Calculated properties

Compound  Space group  System  experiment  Theory  Remark  Result
Be3Zn2SeTe4  R3m  -2.25% uniaxial strain along [11-20]  -  r²SCAN  -  frequency of the lowest Γ-point optical mode (negative values denote imaginary frequencies) 38.39 cm^-1
MgFe2O3  C2/m, no. 12  at 1.5 GPa  -  GGA-PBEsol  not the ground state  calculated band-gap energy 0.00 eV
Ga4AlP4Sb  Imm2  -3% biaxial strain in the (001) plane  -  LDA  -  volume 20.5 Å3/atom
wurtzite BeS  P63mc  +2% biaxial strain in the (0001) plane  -  r²SCAN  -  frequency of the lowest Γ-point optical mode (negative values denote imaginary frequencies) 166.2 cm^-1; Tr(κ_L)/3 at 300 K 89.34 W m⁻¹ K⁻¹; in-plane (⊥ c) lattice thermal conductivity at 300 K 88.87 W m⁻¹ K⁻¹; κ_L,c(300 K) 90.28 W m⁻¹ K⁻¹; orientation-averaged phonon thermal conductivity at 300 K for isotopically pure material 95.10 W m⁻¹ K⁻¹
Ga2Al2B3Sb7  I-4m2, no. 119  -  -  HSE  -  calculated band-gap energy 0.58 eV
Li2TeIBr5  Cm, no. 8  -1% uniaxial strain along [100]  -  HSE06+D3  -  calculated band-gap energy 2.81 eV
IrRhPt10  C2/m, no. 12  +1.5% biaxial strain in the (001) plane  -  GGA-PBEsol  without LO-TO splitting  ω_max(Γ) 203 cm^-1
ordered Ga0.25Al0.75Sb  Cm, no. 8  -  -  r²SCAN  -  bulk modulus K 55 GPa
TiRuAl2  F-43m, no. 216  at 8 GPa  -  r²SCAN  -  calculated lowest direct band-gap energy E_dir 0.697 eV
Cs2AlBr5  P4/mmm, no. 123  -  -  PBEsol+D3(BJ)  doubtful  directionally averaged hole effective mass (harmonic mean) 0.945 m₀
GeP  C2/m, no. 12  -  -  HSE06+D3(BJ)  -  volume 20.6 Å3/atom
AgInI4  I-4, no. 82  at 3 GPa  -  HSE  -  calculated band-gap energy 2.54 eV
Sr2CaSbBr2Cl  P4/mmm, no. 123  -  -  PET-OMAD-S (machine-learned potential)  -  frequency of the lowest Γ-point optical mode (negative values denote imaginary frequencies) 32.77 cm^-1
Ba2Ag5LaSe5S  Cm, no. 8  +0.5% biaxial strain in the (010) plane  -  r²SCAN  -  longest Ba–neighbour distance in the first coordination sphere 3.367 Å; lattice strain perpendicular to the (010) planes -0.394 %
Ti2PtPd  P4/mmm, no. 123  -  -  r²SCAN  -  volume 15.3 Å3/atom
VMnFeSn  F-43m, no. 216  -  -  HISS  without LO-TO splitting  ω_max(Γ) 326 cm^-1
IrPdO4  Cmmm  +1.5% biaxial strain in the (001) plane  -  AM05  -  electronic density of states near the Fermi level (within about 0.2 eV) 0.830 states/eV per atom; largest on-site spin moment 0.000 μB
Te2SeSO8  Cm, no. 8  -  -  HSE  -  mean nearest-neighbour (NN) distance of selenium for a coordination number of 3 1.700 Å
AgIn2PSe2  I-4m2, no. 119  -0.5% biaxial strain in the (001) plane  -  PET-MAD-S 1.6 (machine-learned potential)  -  volume 27.1 Å3/atom
SrRhGe3  I4mm, no. 107  at 5 GPa  -  r²SCAN  -  volume change -4.923 %
Ti2V2C3N  Cmmm  -  -  HSE12s  -  calculated band-gap energy 0.00 eV
L12 TaAl3  -  -  -  PET-OMAD-S (machine-learned potential)  -  bulk modulus K 121 GPa
CdHg2BeTe4  I-4, no. 82  -  -  SG4  -  heat of formation -0.20 eV atom⁻¹
Sr2CaMoO6  C2/m, no. 12  -  Sr2CaMoO6 (P21/c): volume 13.79 Å³/atom (diffraction)  HISS  -  volume 13.6 Å3/atom
D022 TaPd3  I4/mmm, no. 139  +3.6% uniaxial strain along [100], other dimensions held  -  PET-MAD-S 1.6 (machine-learned potential)  -  frequency of the lowest Γ-point optical mode (negative values denote imaginary frequencies) 101.8 cm^-1
YTeH  P-6m2, no. 187  -3.6% uniaxial strain along [0001]  -  HSE  -  calculated band-gap energy 1.81 eV
Sc2Se2Te  Immm, no. 71  -  -  GGA-PBEsol  -  bulk modulus K 45 GPa
Ba2HfTiRh2Sb4  C222, no. 21  -  -  mBEEF  -  heat of formation -0.81 eV atom⁻¹
Ag6AsPS8  Pm  -0.8% uniaxial strain along [100]  -  HSE  -  calculated lowest direct band-gap energy E_dir 1.834 eV; elastic strain energy 0.258 meV per atom; σ (uniaxial, tension positive) -0.449 GPa
FeB  Cmcm  -1.2% biaxial strain in the (001) plane  unstrained FeB (FeB type, Pnma): saturation moment per atom 0.56 μB (bulk magnetic measurements)  r2SCAN+SOC  -  net spin moment 0.93 μB/atom
AuInSn2  P4mm, no. 99  -  -  HSE  -  elastic tensor component C44 -69.75 GPa
RbNaH2I4  I222, no. 23  -  -  r²SCAN  -  frequency of the lowest Γ-point optical mode (negative values denote imaginary frequencies) 27.22 cm^-1; mean electronic dielectric constant ε_∞ 3.204; directionally averaged long-wavelength refractive index 1.790